TiCo4Cu in F-43m, on the lattice of TiCo4Pt by MACE-MPA-0 (machine-learned potential) -> Hill-averaged shear modulus GH 68.23 GPa, aggregate Young's modulus Y (VRH) 179.9 GPa, C11 235.9 GPa, C12 129.3 GPa, C44 80.48 GPa, Poisson's ratio from the Hill-averaged bulk and shear moduli 0.318
hexagonal C2GaW3 in #194 by r2SCAN -> cell parameter a 3.065 Å, c-axis lattice parameter 18.27 Å, density 14.41 g cm⁻³, mean nearest-neighbour distance 2.232 Å
tetragonal BrCs2I3Sn in #107 by r2SCAN -> hole eff. mass (directional harmonic avg.) 0.140 m0
HfVSn2S8 in P3m1, no spin by rVV10 -> D(E) averaged from about 0.4 eV below to about 0.4 eV above EF 0.381 states/eV per atom, energy difference E − EFM (reference initialized as FM) 201.2 meV per V atom
rhombohedral HgMg3S2Te2 in #160 by HSE06 -> theoretical smallest direct gap 1.026 eV
stannite Cu2ZnSiTe4 in I-42m by optB88-vdW (remark: doubtful: the gap is so narrow that the bands may be crossed or inverted) -> theoretical smallest direct gap 0.061 eV; vs experimental value: band gap = 1.47 eV (stannite, 300 K, direct)
Y2Ni4In3 in P-3m1, on the lattice of Y2Pd4In3 by HSE06 -> theoretical band gap 0.00 eV
orthorhombic CuSn2Te3 in #71 by LDA -> D(E) averaged from about 0.2 eV below to about 0.2 eV above EF 0.416 states/eV per atom
monoclinic AgCdS2Tl in #13 by r2SCAN -> formation energy per atom -0.44 eV per atom
rhombohedral F6SnSr in #166 by r2SCAN -> formation energy per atom -3.31 eV per atom
orthorhombic Co3Fe3Mn in #42, +2.4% strain applied along the [010] axis by PBEsol -> D(E) averaged from about 0.2 eV below to about 0.2 eV above EF 1.137 states/eV per atom, near-EF spin polarization -19.58 %, maximum spin magnetic moment on a single atom 2.603 μ_B, strain energy 5.365 meV/atom, σ_uniaxial (tensile > 0) 6.947 GPa
tetragonal AlIrLiNb in #111, +1.6% isotropic strain within the (100) plane by HSE06 -> atomic volume 14.8 A^3/atom
trigonal S4Se6SiSn4 in #156 by r²SCAN+D3(BJ) -> formation energy per atom -0.44 eV per atom
tetragonal CdMg2Zr in #123 by HSE06 (remark: without LO-TO splitting) -> maximum zone-center phonon frequency (no LO-TO splitting) 272 cm-1
tetragonal V5Zr4 in #139, without spin polarization by PBEsol -> atomic volume 16.9 A^3/atom
monoclinic Co2CrMo4W5 in #12, at the lattice parameters of Mo4Mn5CrCo2 by PBEsol -> incompressibility 615 GPa
BaMg2Au2 in I4/mmm, +1.5% uniaxial strain along [001], other dimensions held by PET-OMAD-S (machine-learned potential) -> strain energy 1.246 meV/atom, σ_uniaxial (tensile > 0) 1.078 GPa
double perovskite NiO6ReSr2 by r2SCAN -> atomic volume 12.2 A^3/atom; vs experimental value: volume = 12.17 Å³/atom (diffraction)
LaPtPb2Si in I4mm, +2.4% uniaxial strain along [110] by PBEsol -> theoretical band gap 0.00 eV
cubic CoGaMnTi in #216, under biaxial strain of -2.4% in the (001) plane, other dimensions fixed by PBEsol+DMFT -> largest persistent d-electron local moment in the paramagnet 1.050 μ_B, largest instantaneous d-shell moment m_inst 2.056 μ_B, quasiparticle mass renormalization 1.805
trigonal AlGa7S3Se5 in #156, under 1 GPa pressure by LDA -> theoretical smallest direct gap 1.140 eV
Cu3AsS2Se2 in Fmm2, +2.4% biaxial strain in the (100) plane by vdW-DF3-opt1 -> D(E) averaged from about 0.2 eV below to about 0.2 eV above EF 0.304 states/eV per atom
rhombohedral Al2Ga2N3P in #160, -1% isotropic strain within the (0001) plane by LDA -> theoretical band gap 0.00 eV
orthorhombic Ba2GeMg6Si2 in #44 by LDA -> D(E) averaged from about 0.4 eV below to about 0.4 eV above EF 0.387 states/eV per atom